Computed values

r2SCAN meta-GGA predicts that VSe [P63/mmc] (-2.4% biaxial strain in the (0001) plane) (remark: not the ground state) has a lattice constant a of 3.698 Å, a lattice constant c of 6.321 Å, a density of 5.763 g/cm³, a mean distance to the nearest neighbour of 2.656 Å, a shortest distance from V to its first shell of neighbours of 2.656 Å and a longest distance from V to its first shell of neighbours of 3.160 Å. In the lab, unstrained VSe (NiAs type, P63/mmc) shows a = 3.66, c = 5.95 Å (298 K). optPBE-vdW predicts that Fr5CuO2Se [P4/mmm] has a volume of 39.6 Å³/atom. WC predicts that ordered Hf$_{0.5}$Zr$_{0.5}$SiO$_{4}$ [I$\bar{4}$] ((001) biaxial strain, ε = +1.2%) has a calculated smallest direct gap of 4.257 eV. r2SCAN+rVV10 gives La$_{2}$Ag$_{3}$NiAl$_{2}$ [P3m1] (remark: doubtful: it includes the strain energy of another functional's geometry) a formation energy of -0.31 eV/atom. CAM-B3LYP gives NiCuC4N4 [Cmcm] a calculated band gap of 7.07 eV. In experiments on NiCuC4N4 (Cmcm), the band gap is 2.7 eV (powder, diffuse reflectance edge). r2SCAN meta-GGA gives zinc-blende beryllium telluride ((111) biaxial strain, ε = +1%) a calculated band gap of 2.34 eV. When unstrained BeTe (F-43m) is measured, the band gap is 2.8 eV (indirect). PET-OMat-S (machine-learned potential) predicts that Ag5Sn [P-62m] (-2% biaxial strain in the (0001) plane) has an energy relative to the unstrained cell of 5.501 meV/atom and a mean in-plane stress, positive in tension of -2.526 GPa. r2SCAN+rVV10 gives Sc$_{3}$HfZr$_{2}$Ni$_{6}$ [C2/m] a volume of 15.7 Å³/atom. evGW@r2SCAN gives ordered Rb$_{0.5}$K$_{1.5}$ZnAsH [Pm] ([001] axis strained uniaxially by -2.4%) a calculated smallest direct gap of 3.441 eV. DFT (PBEsol) predicts that Cr$_{2}$Ir [Cmcm] ([100]–[010] shear strain: +2.25%) (remark: without LO-TO splitting) has a highest zone-center phonon frequency of 277 cm-1. HSE06 hybrid DFT predicts that MnRu$_{2}$As [Fm$\bar{3}$m] has an elastic constant C44 of 76.83 GPa, a largest spin moment on one atom of 3.992 μB, a Poisson's ratio (Hill average) of 0.320, a longitudinal speed of sound in a polycrystal of 5.836 km/s, a transverse speed of sound in a polycrystal of 3.001 km/s and an elastic Debye temperature of 421.2 K. HSE06 hybrid DFT gives Cs$_{2}$MgPbSe$_{2}$S$_{2}$ [C2] a density of 4.535 g/cm³, a mean distance to the nearest neighbour of 2.795 Å, a lattice constant a of 11.16 Å, a lattice constant b of 8.632 Å, a lattice constant c of 7.052 Å and a β of the conventional cell of 129.1 °. optB88-vdW gives Ba3MgO [Pm-3m] (-1% biaxial strain in the (001) plane) a volume of 34.0 Å³/atom. DFT (PBEsol) predicts that Lu4S2TeSeH4 [C2/m] has a bulk modulus of 94 GPa. r2SCAN+D3(BJ) gives orthorhombic VWS4 [Amm2] (in the unit cell of NbWS4) (remark: without LO-TO splitting) a highest zone-center phonon frequency of 428 cm-1. r2SCAN meta-GGA predicts that ordered Cd$_{0.2}$Hg$_{0.8}$Se$_{0.2}$Te$_{0.8}$ [R3m] ((11$\bar{2}$0) biaxial strain, ε = +4.5%) (remark: without LO-TO splitting) has a highest zone-center phonon frequency of 159 cm-1. TPSS predicts that ordered AlP$_{0.8}$Sb$_{0.2}$ [I$\bar{4}$] ((001) biaxial strain, ε = -4.5%) has a volume of 21.1 Å³/atom. r2SCAN meta-GGA gives La$_{2}$HfO$_{5}$ [Cmcm] (remark: without LO-TO splitting) a highest zone-center phonon frequency of 668 cm-1. DFT (PBEsol) gives Ca2In3Sn [Cm] (remark: without LO-TO splitting) a highest zone-center phonon frequency of 175 cm-1. DFT (PBEsol) predicts that tin monoarsenide [P6$_{3}$/mmc] has a density of states within about 0.2 eV of the Fermi level of 0.227 states/eV per atom and a mean Fermi velocity of 6.312 10⁵ m/s. DFT (PBEsol) gives CuAgGeS$_{2}$Te [Cm] ((010) biaxial strain, ε = +1.5%) a volume of 22.6 Å³/atom. r2SCAN+SOC gives ZrTaSeTe$_{3}$ [P3m1] ((0001) biaxial strain, ε = -0.5%) a calculated band gap of 0.00 eV. r2SCAN meta-GGA predicts that PdCuP2 [P-3m1] has a volume of 14.9 Å³/atom. WC gives MgZn3Te4 [P-43m] a formation energy of -0.39 eV/atom. r2SCAN meta-GGA predicts that ordered Ba$_{0.5}$Sr$_{0.5}$SeO$_{4}$ [P$\bar{3}$m1] has a volume of 18.6 Å³/atom. DFT (PBEsol) gives Sc$_{3}$ZnN [P6$_{3}$/m] a bulk modulus of 85 GPa. PET-OMat-S (machine-learned potential) gives ordered Ta$_{0.75}$Nb$_{0.25}$As [C2] a bulk modulus of 172 GPa. DFT (PBEsol) predicts that K$_{3}$ClBr$_{2}$ [P$\bar{3}$m1] (at p = 0.5 GPa) (remark: without LO-TO splitting) has a highest zone-center phonon frequency of 171 cm-1. EV93 gives CsCdBiCl$_{6}$ [P312] (same cell size and shape as TlCdBiCl$_{6}$) a calculated band gap of 4.30 eV. HISS predicts that CdSiN$_{2}$ [I$\bar{4}$2d] (remark: without LO-TO splitting) has a highest zone-center phonon frequency of 957 cm-1. r2SCAN meta-GGA gives HfZrMoAu [P4mm] a resistivity from phonons at 300 K (in the basal plane) of 27.56 μΩ cm, a resistivity from phonons at 300 K (along c) of 22.77 μΩ cm, an electron-phonon coupling constant λ of 0.546 and an electrons' mean free path at 300 K of 4.885 nm. DFT-LDA predicts that PbSnSeTe [Amm2] (biaxially strained by +2% in the (010) plane, cell otherwise fixed) has a calculated band gap of 0.00 eV.